Calculated properties

Task: estimate the DFT-LDA result for ordered PbSe0.5Te0.5 (Pmn21).
Answer: calculated Eg^dir 0.478 eV
In the lab, PbSe0.5Te0.5 (alloy, Fm-3m) shows a band gap of 0.3 eV (300 K, optical gap).

Task: estimate the HSE06 hybrid DFT result for a sheet of plumboselite (Pb3SeO5) (N = 2 layers).
Answer: calculated Eg^dir 3.863 eV

Q: What does r2SCAN+SOC give for La2WN4 (Fddd)?
A: The calculated Eg^dir is 1.950 eV.

Task: estimate the HSE06 hybrid DFT result for the (110) surface of SnSTe (Imma) (5.5 Å film).
Answer: calculated Eg^dir 0.960 eV